Computed values

LiHg₂InTe₄ (space group I4̄2m)
functional: GGA-PBEsol
density: 6.43 g/cm^3

Mg₂VN₃ (space group Cmc2₁), temperature: 300, grain: 20, mass of: Mg, mass: 65.4
functional: Boltzmann equation in r2SCAN, with Mg's mass set to 65.4
r2SCAN Boltzmann-transport lattice thermal conductivity κ_lat at 300 K, averaged over x, y and z, with the mass of one element artificially changed: 21.14 W/mK
largest eigenvalue of κ_lat (r2SCAN, phonon BTE, T = 300 K, one element's mass altered): 22.12 W/mK
lattice thermal conductivity along the least conductive direction at 300 K (BTE, r2SCAN, one element's atomic mass modified): 19.48 W/mK
κL,max/κL,min at 300 K (r²SCAN, BTE, mass of one element modified): 1.14
r2SCAN BTE isotope-pure κph at T = 300 K, averaged over directions, with one element assigned a different mass: 22.19 W/mK
mean relative phonon linewidth at 300 K (BTE, r2SCAN, one element's mass changed): 1.1 %

Li₂AlSn₄ (space group P4/mbm)
functional: r²SCAN
magnetization M: 0.0 Bohr magnetons per atom

ordered K₀.₅Li₀.₅Br (space group Cmcm)
functional: r2SCAN+rVV10
density: 2.99 g/cm^3
energy relative to the most stable decomposition products: 9 meV/atom
atomization energy per atom: 3.23 eV/atom

Sr3CaSb2O (space group Immm)
functional: r2SCAN, of the electrons alone, at long wavelengths
optical refractive index: 2.698
optical anisotropy Δn: 0.102

KBa₂VO₅ (space group I4/mcm)
functional: r2SCAN+rVV10
magnetization M: 0.0 Bohr magnetons per atom

CsBaBi (space group Pnma), temperature: 300
functional: Boltzmann equation in PET-MAD, on a structure that the potential relaxed and DFT didn't
ratio of coherences' conductivity κC to total lattice thermal conductivity at 300 K (Boltzmann equation, machine-learned force field): 7 %
four-phonon scattering fraction for heat-carrying phonons at 300 K (BTE, MLIP): 12 %
Λ50 at 300 K (phonon BTE, MLIP): 18.1 nm

iron mononitride (space group F4̄3m)
functional: r²SCAN
magnetic polarization J: 0.00 T
energy gain of the FM state over the most stable alternative spin configuration: -261 meV per magnetic atom

barium aluminum niobate (space group Fm3̄m)
functional: r²SCAN
cell volume per atom: 13 Å^3/atom

Sc₃PbN (space group Pm3̄m)
functional: r²SCAN
electrical resistivity of a square nanowire 8 nm wide at 300 K (r2SCAN): 56.4 μΩ·cm

C15 HfZn2 (space group Fd-3m)
functional: r²SCAN
cell volume per atom: 16 Å^3/atom
experiment: volume 16.34 Å³/atom (diffraction)

HfTiH₃ (space group Cmmm)
functional: r²SCAN
remark: the magnetic order is undecided
magnetization M: 0.0 Bohr magnetons per atom

BaHf₄S₈ (space group R3m)
functional: r²SCAN
ΔEf: -1.9 eV/atom

HgBi₄P₂ (space group C2/m)
functional: r2SCAN+rVV10
cell volume per atom: 30 Å^3/atom

TlNbO₄ (space group C2/c)
functional: r²SCAN
cell volume per atom: 12 Å^3/atom

GaAlTeO6 (space group P312)
functional: GGA-PBE
cell volume per atom: 10 Å^3/atom